Calculations on tetragonal Co2PtFe4 (space group I4mm) with PBEsol yield a net magnetization of 1.99 Bohr magnetons per atom.
With PBEsol+D3(BJ), we obtain for GaAl2P3 (space group P3m1) a volume per atom of 20.1 Å³ per atom.
Calculations on orthorhombic MgNi2O3 (space group Cmmm) with PBEsol yield a heat of formation of -1.18 eV atom⁻¹.
With mBEEF, we obtain for Sc4SeTe2 (space group R-3m) a N(E) within ~0.2 eV of EF of 0.899 states/eV per atom.
Calculations on wurtzite AlP (space group P63mc) ((0001) in-plane biaxial strain of -1.5%) with PBEsol yield a hole effective mass (harmonic mean over directions) of 0.433 m₀, a total energy per atom referenced to zero strain of 5.525 meV per atom and a mean in-plane normal stress in the tension-positive convention of -2.936 GPa.
Calculations on rhombohedral InH3 (space group R-3c) (P = 10 GPa) with WC yield a N(E) within ~0.2 eV of EF of 0.043 states/eV per atom.
Calculations on orthorhombic SrCr2NiF8 (space group Cmmm) with r2SCAN (remark: doubtful: it includes the strain energy of another functional's geometry) yield a heat of formation of -2.87 eV atom⁻¹.
With LDA, we obtain for C6HF5O (space group Cc) a volume per atom of 10.1 Å³ per atom. Experimentally, it has a volume of 12.02 Å³/atom (292 K, diffraction).
Calculations on NaCaLuH6 (space group P-6) (-0.8% biaxial strain in the (11-20) plane) with BEEF-vdW (remark: doubtful) yield a hole effective mass (harmonic mean over directions) of 1.843 m₀.
Calculations on tetragonal Pd2CuIn (space group P4/mmm) ((110) in-plane biaxial strain of -2%) with r2SCAN+SOC yield a N(E) within ~0.2 eV of EF of 0.207 states/eV per atom and a ⟨vF⟩ of 6.533 10⁵ m/s.
With r2SCAN, we obtain for Ir2P5O12 (space group C2/m) (remark: doubtful: it includes the strain energy of another functional's geometry) a heat of formation of -1.21 eV atom⁻¹.
Calculations on monoclinic ZnN6 (space group C2) (P = 4 GPa) with PBEsol (remark: doubtful) yield an electron band mass of 1.00 m₀.
Calculations on rhombohedral SrHgS2O8 (space group R-3) with PBEsol+D3(BJ) (remark: doubtful: it includes the strain energy of another functional's geometry) yield a heat of formation of -1.75 eV atom⁻¹.
Calculations on Mn3Ir13 (space group Amm2) with PET-OMat-S (machine-learned potential) (remark: not the ground state) yield a heat of formation of -0.11 eV atom⁻¹.
With PBEsol, we obtain for monoclinic AuPF6 (space group C2/c) a heat of formation of -1.99 eV atom⁻¹.
With MACE-MPA-0 (machine-learned potential), we obtain for triclinic Ag2AlInSTe3 (space group P1) a volume per atom of 30.7 Å³ per atom.
Calculations on tetragonal Mn2GeAl (space group P4/mmm) with LDA yield a volume per atom of 11.8 Å³ per atom.
Calculations on rhombohedral InGaAs2 (space group R-3m) ((11-20) in-plane biaxial strain of -0.75%) with PBEsol yield a volume per atom of 20.5 Å³ per atom.
With CHGNet 0.3.0 (machine-learned potential), we obtain for hexagonal Ba3Ti2O3S4 (space group P63) (remark: without LO-TO splitting) an ω_max(Γ) of 704 cm-1.
Calculations on rhombohedral BaB2GeO6 (space group R-3) with SCAN (remark: doubtful) yield a hole effective mass (harmonic mean over directions) of 2.303 m₀.
Calculations on double perovskite Ca2LaTaO6 with r2SCAN yield a heat of formation of -3.42 eV atom⁻¹.
Calculations on CdCu2O3 (space group Cmmm) with MACE-MPA-0 (machine-learned potential) (remark: without LO-TO splitting) yield an ω_max(Γ) of 521 cm-1.
With r2SCAN+rVV10, we obtain for monoclinic C5RuSe5 (space group C2/c) (P = 2 GPa) a calculated lowest direct bandgap of 1.149 eV.
With PBEsol+DMFT, we obtain for CrMn2Pt (space group Fm-3m) a largest persistent d-electron local moment in the paramagnet of 4.245 μB and a max. d-shell μ_inst of 4.350 μB.
Calculations on hexagonal PtCu6In (space group P-6m2) with r2SCAN yield a lattice parameter a of 5.307 Å, a length of lattice vector c of 4.304 Å, a theoretical density of 10.93 g cm⁻³, an average distance from each atom to its closest neighbor of 2.585 Å, a shortest Cu nearest-neighbour distance of 2.519 Å and a longest Cu–neighbour distance in the first coordination sphere of 2.788 Å.
Calculations on LaAlGa2O6 (space group R-3) with MACE-MPA-0 (machine-learned potential) (remark: without LO-TO splitting) yield an ω_max(Γ) of 606 cm-1.
Calculations on RuCo4 (space group I4/m) with r2SCAN (remark: doubtful: it includes the strain energy of another functional's geometry) yield a heat of formation of 0.15 eV atom⁻¹.
With r2SCAN, we obtain for orthorhombic Ni5Al6 (space group Immm) ((001) in-plane biaxial strain of +1%) a calculated band gap of 0.00 eV.
Calculations on orthorhombic V11Ir (space group Immm) with PET-OMat-S (machine-learned potential) (remark: without LO-TO splitting) yield an ω_max(Γ) of 287 cm-1.
Calculations on tetragonal Cs5AuO2Te (space group P4/mmm) (uniaxially strained by +0.75% along [001]) with SCAN+rVV10 yield a median optical transition energy E_med of 6.021 eV.
Calculations on tetragonal Co3NiCu2 (space group P4mm) ((001) in-plane biaxial strain of +1%) with r2SCAN yield a net magnetization of 1.04 Bohr magnetons per atom.
Calculations on hexagonal SrAg4Zn (space group P-6m2) ((0001) in-plane biaxial strain of +3%) with optB88-vdW yield a volume per atom of 22.6 Å³ per atom.